First-principles data

| Compound | Space group | Functional | Atomic volume [Å³/atom] | experiment |
|---|---|---|---|---|
| wurtzite BeO | - | MS2 | 6.8 | volume 6.90 Å³/atom (diffraction) |
| cubic perovskite CaRbF$_3$ | - | r2SCAN+D4 | 17.5 | volume 17.56 Å³/atom (diffraction) |
| Sr2ZnSn2OS6 | P-421m | DFT (PBEsol) | 24.2 | - |
| beta-pyrochlore Os$_2$CsO$_6$ | - | optB86b-vdW | 14.7 | - |
| SbO2 | Pna21 | vdW-DF3-opt2 | 13.2 | volume 12.83 Å³/atom (diffraction) |
| CdEr$_2$S$_4$ spinel | - | vdW-DF-cx | 24.3 | volume 24.42 Å³/atom (diffraction) |
| PrFe4P12 | Im-3 | HSEsol | 13.4 | volume 14.03 Å³/atom (diffraction) |
| orthorhombic BaI$_2$ | Pnma | AM05 | 42.1 | volume 42.18 Å³/atom (diffraction) |
| hexagonal MnYO$_3$ | P6$_3$cm | r2SCAN+D4 | 12.3 | volume 12.41 Å³/atom (293 K, diffraction) |
| InPS$_4$ | I$\bar{4}$ | LAK | 25.5 | volume 23.87 Å³/atom (diffraction) |
| wurtzite CdSe | P6$_3$mc | r2SCAN meta-GGA | 28.9 | volume 28.05 Å³/atom (diffraction) |
| parawollastonite-type CdSiO$_3$ | - | revTPSS | 12.9 | volume 12.62 Å³/atom (293 K, diffraction) |
| SnGa$_4$S$_7$ | Pc | B3LYP | 25.3 | volume 22.91 Å³/atom (293 K, diffraction) |
| CdSmCsSe$_3$ | Cmcm | BEEF-vdW | 34.4 | volume 31.66 Å³/atom (153 K, diffraction) |
| CoSb3 | Im-3 | optB86b-vdW | 23.3 | volume 23.69 Å³/atom (diffraction) |
| spinel In$_2$CdO$_4$ | - | HSEsol | 13.5 | volume 13.75 Å³/atom (diffraction) |
| BaIrO3 | Pm-3m | HSEsol | 12.5 | volume 13.79 Å³/atom (diffraction) |
| AlB2-type TiB$_2$ | - | DFT (PBE) | 8.6 | volume 8.55 Å³/atom (diffraction) |
| CuLaOTe | P4/nmm | vdW-DF2 | 22.7 | - |
| rock salt MnO | Fm$\bar{3}$m | revPBE | 11.2 | volume 10.97 Å³/atom (diffraction) |
| HgIn2Se4 | I-4 | r2SCAN meta-GGA | 29.4 | volume 28.00 Å³/atom (diffraction) |
| β-tungsten oxide (W$_{10}$O$_{29}$) | - | BEEF-vdW | 14.3 | volume 13.67 Å³/atom (diffraction) |
| CdI2-type MnI$_2$ | - | optB88-vdW | 33.4 | - |
| ZnEu$_2$Ge$_2$OS$_6$ | P$\bar{4}$2$_1$m | HSEsol | 22.1 | - |